DFT results

Crystal; Symmetry; System; Functional; Volume per atom [Å³/atom]; experimental value
C7H10NO5P; P-1; -; PET-OMAD-S+D3(BJ) (machine-learned potential); 8.8; volume = 9.23 Å³/atom (100 K, diffraction)
Ba5Hf4Se13; I4/mmm; -; DFT (r2SCAN); 29.2; -
tungsten digermanide; I4/mmm; (110)-plane biaxial strain: +1.2%; HSE12s; 15.2; -
In3B2As5; Imm2; -; PET-OMAD-S (machine-learned potential); 21.4; -
BaEu2Cu6Al3; C2/m; +1.2% biaxial strain in the (010) plane; PET-OMat-S (machine-learned potential); 21.4; -
Ag12Ga3Au; Fmm2; -; PET-MAD-S 1.6 (machine-learned potential); 17.0; -
WTi2S2Se4; P3m1; (0001)-plane biaxial strain: -2%; PET-OMat-S+D3(BJ) (machine-learned potential); 19.7; -
IrTi4Al5; P4/mmm; -; DFT-PBEsol; 15.4; -
Ta4W5; I4/mmm; -; r2SCAN+SOC; 16.7; -
NaIrS2; P-3m1; -; DFT-PBEsol; 17.8; -
massicot (lead(II) oxide); -; at a pressure of 1 GPa; r2SCAN+rVV10; 18.6; PbO (Pbcm) at ambient pressure: volume = 19.30 Å³/atom (diffraction)
HfRhAgSn; F-43m; -; DFT (r2SCAN); 17.9; -
C8H26Al2N4; P-1; at a pressure of 4.5 GPa; SevenNet-0+D3(BJ) (machine-learned potential); 6.7; -
FeIr4In3; P4/mmm; -; DFT (LDA); 15.4; -
Cs2NaYbCl6; Fm-3m; (001)-plane biaxial strain: +2.4%; DFT-PBEsol; 30.6; -
chalcopyrite AgAlS2; I-42d; at 2 GPa; DFT (r2SCAN); 20.6; AgAlS2 (I-42d) at ambient pressure: volume = 20.80 Å³/atom (diffraction)